Computed values

formula & symmetry & system & theory & result & measured \\
\hline
GeO2 & Fm-3m & - & PBEsol & density 6.380 g/cm³; mean distance to the nearest neighbour 2.068 Å; lattice constant a 4.776 Å; shortest distance from Ge to another atom 2.068 Å & GeO2 (tetragonal, P42/mnm): density 6.24 g/cm³ \\
chalcopyrite CuTlTe2 & - & - & r2SCAN & density 6.907 g/cm³; mean distance to the nearest neighbour 2.660 Å; lattice constant a 6.305 Å; lattice constant c 12.65 Å; mean distance from the Te site to its 2 nearest neighbours 2.576 Å & - \\
zinc blende SiGe & - & - & PBEsol & density 3.942 g/cm³; mean distance to the nearest neighbour 2.397 Å; mean distance from Ge to its 4 nearest neighbours 2.397 Å; mean distance from Si to its 4 nearest neighbours 2.397 Å & - \\
KYS2 & #166 & - & PBEsol & density 3.183 g/cm³; mean distance to the nearest neighbour 2.842 Å; lattice constant a 3.995 Å; lattice constant c 21.76 Å; mean distance from the Y site to its 6 nearest neighbours 2.737 Å & a = 4.022, c = 21.884 Å (293 K, diffraction) \\
CsCl-type RuSi & Pm-3m & - & PBEsol & density 8.703 g/cm³; mean distance to the nearest neighbour 2.520 Å; lattice constant a 2.910 Å; mean distance from the Si site to its 12 nearest neighbours 2.650 Å & density 8.5 g/cm³ (β, B2), a = 2.913 Å (powder) \\
Sr4Te3Se & Pm-3m & - & PBEsol & density 4.857 g/cm³; mean distance to the nearest neighbour 3.262 Å; lattice constant a 6.524 Å; mean distance from Se to its 6 nearest neighbours 3.262 Å; mean distance from Te to its 6 nearest neighbours 3.262 Å & - \\
Hf2TiN3 & #164 & - & PBEsol & density 11.51 g/cm³; mean distance to the nearest neighbour 2.194 Å; lattice constant a 3.130 Å; lattice constant c 7.597 Å; mean distance from the N site to its 6 nearest neighbours 2.207 Å & - \\
MoTaCN & #123 & - & PBEsol & density 12.06 g/cm³; mean distance to the nearest neighbour 2.158 Å; lattice constant a 3.109 Å; lattice constant c 4.317 Å; mean distance from the Mo site to its 6 nearest neighbours 2.185 Å & - \\
delafossite ScCuO2 & #166 & - & PBEsol & density 4.627 g/cm³; mean distance to the nearest neighbour 1.891 Å; lattice constant a 3.207 Å; lattice constant c 16.98 Å; mean distance from the Sc site to its 6 nearest neighbours 2.111 Å & a = 3.22, c = 17.099 Å (delafossite) \\
defect chalcopyrite HgGa2S4 & I-4 & - & PBEsol & density 5.005 g/cm³; lattice constant a 5.511 Å; lattice constant c 10.23 Å; mean distance from the Hg site to its 4 nearest neighbours 2.539 Å & density 5 g/cm³ (defect chalcopyrite), a = 5.506, c = 10.299 Å \\
BAlP2 & #156 & - & PBEsol & density 2.623 g/cm³; mean distance to the nearest neighbour 2.080 Å; lattice constant a 3.488 Å; lattice constant c 5.992 Å; mean distance from the B site to its 4 nearest neighbours 2.072 Å & - \\
Nb2As3P & #8 & - & PBEsol & density 7.136 g/cm³; mean distance to the nearest neighbour 2.534 Å; lattice constant a 9.228 Å; lattice constant b 3.338 Å; lattice constant c 7.682 Å; β of the conventional cell 119.7 ° & - \\
TiWGe4 & #123 & - & PBEsol & density 9.514 g/cm³; mean distance to the nearest neighbour 2.707 Å; lattice constant a 3.299 Å; lattice constant c 8.373 Å; mean distance from the Ti site to its 10 nearest neighbours 2.735 Å & - \\
KNa3F4 & #221 & - & PBEsol & density 2.639 g/cm³; mean distance to the nearest neighbour 2.437 Å; lattice constant a 4.875 Å; mean distance from Na to its 6 nearest neighbours 2.437 Å; mean distance from K to its 6 nearest neighbours 2.437 Å & - \\
cubic BN & - & -1.5% biaxial strain in the (001) plane & PBEsol & density 3.595 g/cm³; mean distance to the nearest neighbour 1.550 Å; shortest distance from B to its first shell of neighbours 1.550 Å; longest distance from B to its first shell of neighbours 1.550 Å; strain normal to the (001) plane 0.685 % & unstrained BN (c-BN, diamond-like, F-43m): density 3.43 g/cm³ \\
LiMgPdCd & #216 & - & PBEsol & density 6.286 g/cm³; mean distance to the nearest neighbour 2.779 Å; lattice constant a 6.417 Å; mean distance from the Cd site to its 8 nearest neighbours 2.779 Å & - \\
face-centered tetragonal In & - & +2.4% uniaxial strain along [100] & PBEsol & density 7.435 g/cm³ & unstrained In (distorted ccp, I4/mmm): density 7.31 g/cm³ \\
CuZn & #227 & - & r2SCAN & density 8.545 g/cm³; mean distance to the nearest neighbour 2.534 Å; lattice constant a 5.852 Å; mean distance from the Cu site to its 8 nearest neighbours 2.534 Å & CuZn (zhanghengite, Pm-3m): density 8.32 g/cm³ (calculated from X-ray cell) \\
ScAlP2 & P3m1 & - & PBEsol & density 2.423 g/cm³; mean distance to the nearest neighbour 2.412 Å; lattice constant a 4.002 Å; lattice constant c 6.616 Å; mean distance from the P site to its 4 nearest neighbours 2.462 Å & - \\
Na7LiSe4 & #215 & - & PBEsol & density 2.681 g/cm³; mean distance to the nearest neighbour 2.869 Å; lattice constant a 6.692 Å; mean distance from Li to its 4 nearest neighbours 2.811 Å; mean distance from Na to its 4 nearest neighbours 2.911 Å & - \\
CaRu2P2 & I4/mmm & - & PBEsol & density 6.452 g/cm³; mean distance to the nearest neighbour 2.479 Å; lattice constant a 4.030 Å; lattice constant c 9.640 Å; mean distance from the Ru site to its 4 nearest neighbours 2.319 Å & a = 4.044 Å (122-type tetragonal, powder XRD) \\
HfRuN & P3m1 & - & PBEsol & density 12.38 g/cm³; mean distance to the nearest neighbour 2.128 Å; lattice constant a 3.214 Å; lattice constant c 4.403 Å; mean distance from the Ru site to its 3 nearest neighbours 2.106 Å & - \\
MgHgSe2 & P3m1 & - & PBEsol & density 5.761 g/cm³; mean distance to the nearest neighbour 2.602 Å; lattice constant a 4.292 Å; lattice constant c 6.919 Å; mean distance from the Hg site to its 4 nearest neighbours 2.652 Å & - \\
LiI & #225 & +2% uniaxial strain along [001] & PBEsol & density 4.279 g/cm³; mean distance to the nearest neighbour 2.938 Å; shortest distance from I to its first shell of neighbours 2.938 Å; longest distance from I to its first shell of neighbours 3.009 Å; mean transverse strain -0.424 % & unstrained LiI (cubic, Fm-3m): density 4.08 g/cm³ \\